First-principles data

Experimentally, Sr2Sb (I4/mmm) has a volume of 36.29 Å³/atom (diffraction). Within r²SCAN, Sr₂Sb (I4/mmm, tetragonal) is found to have an atomic volume of 37.8 Å3/atom.
Ba3AsI3 (Pm-3m) was studied in r²SCAN, where its atomic volume equals 46.9 Å3/atom.
Na₂ZrSnS₄ (C2/c, monoclinic) was studied in r²SCAN, where its atomic volume equals 22.1 Å3/atom.
Th3Co2Ga4Ge3 (Cmmm) was studied in r²SCAN, where its atomic volume equals 19.5 Å3/atom.
Within r²SCAN, MgNb₂N₄ (Pm, monoclinic) is found to have an atomic volume of 12.2 Å3/atom.
Within r²SCAN+rVV10, BeAl₂Te₄ (I-4, tetragonal) is found to have an atomic volume of 28.7 Å3/atom.
Within r²SCAN, LiNi₈ (I4/mmm, tetragonal) is found to have an atomic volume of 10.5 Å3/atom.
Na₂Pd₃S₄ (Immm, orthorhombic) was studied in r²SCAN, where its atomic volume equals 18.6 Å3/atom.
Within r²SCAN, RaMg2As2 (P-3m1) is found to have an atomic volume of 28.2 Å3/atom.
CsPaS₃ (Cmcm, orthorhombic) was studied in r²SCAN+rVV10, where its atomic volume equals 30.0 Å3/atom.
Ti2VRh3As3 (Imm2) was studied in r²SCAN, where its atomic volume equals 16.6 Å3/atom.
KAlS2 (I-42d) was studied in r²SCANh, where its atomic volume equals 25.0 Å3/atom.